Simulation summary

Sc2Ag2Zn15 (No. 166) / DFT-r2SCAN / volume per atom: 15.3 A^3/atom
β-brass (CuZn) (Pm-3m), (211) surface / r2SCAN+rVV10 / work function: 4.52 eV
Tb6AuSb5 (No. 12) / DFT-r2SCAN / volume per atom: 29.3 A^3/atom
NdNi4Cu (Cmmm) / DFT-r2SCAN (remark: 4f moments left out; the magnetic order is undecided) / maximum atomic magnetic moment μ_max: 0.27 μB / saturation magnetisation μ_0M_s: 0.11 T / magnitude of the spin polarization at the Fermi level: 39 % / energy gain of the FM state over the most stable alternative spin configuration: 1 meV per magnetic atom
BaAg2Ge2(101) slab (No. 139) / DFT-r2SCAN / work function: 2.35 eV
Ho2NiAl8 (P4/mmm) / DFT-r2SCAN (remark: 4f moments left out) / net magnetization: 0.00 μB per atom
TaV5C3 (C2/m), (310) surface / DFT-r2SCAN / work function: 3.62 eV
tritin tetroxide (No. 14), Cr on the Sn site / r2SCAN+rVV10, against HSE06's band edges / acceptor transition level relative to the valence band maximum: 0.60 eV / distance of the deepest charge transition level from the closer band edge: 0.60 eV
NbRhTe5 (No. 63) / r2SCAN+rVV10 / crystallographic density D_x: 7.29 g/cm3 / signed distance to the hull of all other phases (positive above): 41 meV/atom / cohesive energy (E_coh): 4.01 eV per atom / total density of states (TDOS) at E_F: 0.39 per eV per atom
ScWO4 (No. 65) / a search for hops corrected in HSE06 (with a learned potential, which alone relaxed some or all structures) / HSE06 migration barrier of interstitial Cu along the lowest-energy path: 0.366 eV
BaPd2Sb (No. 62) / DFT-r2SCAN / net magnetization: 0.00 μB per atom
K4MgBr6(11-20) slab (No. 167) / r2SCAN+rVV10 / E_surf: 0.23 J/m²
TiVO3 (R-3), (01-12) surface / RPBE / RPBE adsorption energy of O: -0.81 eV / RPBE adsorption energy of Cl: -1.40 eV / RPBE adsorption energy of O relative to that of Cl: 0.59 eV
LiGe3AsTe5 (No. 160) / HSE06+D3 / net magnetization: 0.00 μB per atom
Hf3ZrN4 (No. 194) / DFT-PBEsol / calculated bandgap energy: 0.00 eV
Eu4As2O (I4/mmm) / DFT-r2SCAN / shear modulus of elasticity: 35 GPa / Young's modulus E: 87 GPa
Cu6ZnAl3(10-4) slab (No. 11) / DFT-r2SCAN / E_surf: 1.38 J/m²
Sc4Au3Al (No. 166) / r2SCAN+rVV10 / bulk elastic modulus: 108 GPa
LiCu2PSe4 (No. 121) / r2SCAN+rVV10 (remark: with most of the surface rearranged) / area fraction of {001} facets in the Wulff shape: 4.9 %
Nd2ScSi2(310) slab (No. 127) / DFT-r2SCAN / work function: 3.36 eV
KZn4SbO7 (No. 186) / DFT-HSE06 / calculated E_g^dir: 2.88 eV
α-neodymium metaborate / DFT-r2SCAN / volume per atom: 10.1 A^3/atom; vs experiment: volume 10.18 Å³/atom (diffraction)
CuNbO3(110) slab (No. 12) / DFT-PBEsol / IP: 6.44 eV
AgHg2GaSe4 (I-42m) / DFT-HSE06 / calculated bandgap energy: 0.60 eV